Computed values

## HfGeSi4N8 (I-4)
GFN1-xTB (tight binding) results
remark: doubtful
hole effective mass (harmonic mean over directions): 6.503 mₑ

## SnSi<sub>2</sub>CO<sub>8</sub> (No. 115)
PBEsol results
remark: doubtful
hole effective mass (harmonic mean over directions): 2.110 mₑ

## YCl3 (P63/m), at 2 GPa
PBEsol results
calculated minimum direct band gap: 4.056 eV

## cubic GaSb, under uniaxial strain of +1% in the [001] direction
PBEsol results
strain energy per atom: 0.411 meV per atom
uniaxial normal stress (compression negative): 0.548 GPa

## Y<sub>3</sub>CdAlS<sub>7</sub> (No. 173), ε<sub>biax</sub> = +1.5% in the (0001) plane, all other strains zero
PBEsol results
strain energy per atom: 3.503 meV per atom
mean biaxial stress (tension positive): 1.916 GPa

## Sr<sub>3</sub>Al<sub>2</sub>Sn<sub>2</sub> (No. 71), ε<sub>biax</sub> = +4.5% in the (001) plane
PBEsol results
distance from Sn to its farthest first-shell neighbor: 2.764 Å
lattice strain Δd/d<sub>0</sub> of the (001) planes: -2.147 %

## HfSnO<sub>4</sub> (No. 115)
PBE results
remark: without LO-TO splitting
top zone-centre optical mode: 666 cm-1

## ZrNb<sub>4</sub>VN<sub>6</sub> (No. 156), under 8 GPa pressure
PBEsol results
cell volume per atom: 10.1 Å³ per atom

## CuInTe<sub>2</sub> (No. 166)
PBE+D3 results
calculated VBM–CBM gap: 0.00 eV
experiment: CuInTe2 (I-42d): band gap = 0.95 eV

## HfZrN<sub>2</sub> (No. 187), under uniaxial strain of -0.5% in the [1-100] direction
WC results
DOS near E<sub>F</sub> (about ±0.2 eV): 0.265 states/eV per atom

## MgGeO<sub>2</sub> (No. 156)
PET-OMat-S (machine-learned potential) results
remark: without LO-TO splitting
top zone-centre optical mode: 629 cm-1

## Pb6S5Se (C2/m), -1.5% biaxial strain in the (001) plane
PET-OMat-S (machine-learned potential) results
cell volume per atom: 27.1 Å³ per atom

## O3-NaScO<sub>2</sub>, ε<sub>biax</sub> = +1.5% in the (0001) plane
PBE results
strain energy per atom: 4.931 meV per atom
mean biaxial stress (tension positive): 4.468 GPa

## PtTi<sub>2</sub> (No. 71)
PBE results
cell volume per atom: 16.8 Å³ per atom

## NaAgCuF<sub>4</sub> (No. 7)
MS2 results
largest local spin magnetic moment μ<sub>spin</sub>: 0.767 μ_B

## PdPtMn<sub>2</sub> (No. 216)
MACE-MPA-0 (machine-learned potential) results
remark: not the ground state
ΔH<sub>f</sub>: -0.10 eV per atom

## PbPd<sub>3</sub>S<sub>4</sub> (No. 47), with the lattice vectors of PbPt<sub>3</sub>S<sub>4</sub>
LDA results
DOS near E<sub>F</sub> (about ±0.2 eV): 0.420 states/eV per atom

## TiWPtCu (P4mm)
LDA (VWN) results
DOS near E<sub>F</sub> (about ±0.2 eV): 1.104 states/eV per atom
average electron speed at the Fermi level: 2.005 10⁵ m/s

## IrCoNiAl3 (P3m1)
LDA results
DOS near E<sub>F</sub> (about ±0.2 eV): 0.637 states/eV per atom
largest local spin magnetic moment μ<sub>spin</sub>: 0.000 μ_B

## Hf3S5Te, sheet
HSE06@PBE results
electron affinity χ: 4.54 eV

## VCuCl<sub>2</sub>F (No. 12), under 3 GPa pressure
HSE06 results
net magnetization: 0.00 μ_B/atom

## CuGaTe<sub>2</sub> (No. 160)
r2SCAN results
calculated VBM–CBM gap: 0.00 eV
experiment: CuGaTe2 (chalcopyrite, I-42d): band gap = 1.23 eV

## Sn<sub>2</sub>Ge<sub>2</sub>SSe<sub>3</sub> (No. 6), under uniaxial strain of -1.2% in the [100] direction
PBEsol0 results
calculated VBM–CBM gap: 1.64 eV

## MgSnO3 (R32)
PBEsol results
cell volume per atom: 11.3 Å³ per atom

## HfTaNbN<sub>3</sub> (No. 44)
PBE results
DOS near E<sub>F</sub> (about ±0.2 eV): 0.327 states/eV per atom

## Ga<sub>4</sub>Al<sub>4</sub>As<sub>7</sub>Sb (No. 6)
PBEsol results
a-axis lattice constant: 7.015 Å
unit cell dimension b: 4.056 Å
cell parameter along the c axis: 13.42 Å
density ρ: 4.562 g/cm^3
nearest-neighbor distance averaged over all atoms: 2.463 Å
conventional unit cell angle β: 100.1 degrees

## Co2Ni3CuAl6 (Cm)
EAM (force field) results
cell volume per atom: 13.3 Å³ per atom

## MgZnO<sub>2</sub> (No. 8), under uniaxial strain of +2.4% in the [010] direction
r2SCAN results
cell volume per atom: 11.9 Å³ per atom

## InAlSb<sub>2</sub> (No. 115)
rSCAN results
calculated minimum direct band gap: 0.997 eV

## SnSiO<sub>4</sub> (No. 9)
PBEsol results
CBM effective mass: 0.54 mₑ

## La<sub>2</sub>CrO<sub>4</sub> (No. 139)
SevenNet-l3i5 (machine-learned potential) results
cell volume per atom: 14.5 Å³ per atom

## ScIn3B3 (R3m)
PET-OMat-S (machine-learned potential) results
cell volume per atom: 21.2 Å³ per atom